{"compound": "Fe2Rh3Ge", "space_group": "P-3m1", "method": "SevenNet-l3i5 (machine-learned potential)", "elastic constant C11 [GPa]": 260.3, "elastic constant C12 [GPa]": 180.0, "elastic constant C13 [GPa]": 148.7, "elastic constant C33 [GPa]": 319.4, "elastic constant C44 [GPa]": 19.67}
{"compound": "MoSi2-type PdTi2", "space_group": "I4/mmm", "system": "+0.5% uniaxial strain along [001]", "method": "DFT-LDA", "near-Fermi-level density of states (DOS, window half-width ≈ 0.2 eV) [states/eV per atom]": 0.666, "Fermi-surface average of vF [10⁵ m/s]": 3.996}
{"compound": "Fe2Pd3Ni3 intermetallic", "space_group": "Pmmm", "method": "DFT-LDA", "net magnetization [μB per atom]": 1.13}
{"compound": "strontium bismuth oxide SrBi2O6", "space_group": "P-31m", "system": "+2% uniaxial strain along [11-20]", "method": "r2SCAN meta-GGA", "lattice constant c [Å]": 5.334, "density [g/cm^3]": 6.857, "mean NN distance [Å]": 2.166, "shortest O–neighbor distance in the first coordination shell [Å]": 2.115, "largest O–ligand distance in the first coordination shell [Å]": 2.134, "⟨ε⊥⟩ [%]": -0.766, "expt.": "unstrained SrBi2O6 (P-31m): a = 5.541, c = 5.34 Å (diffraction)"}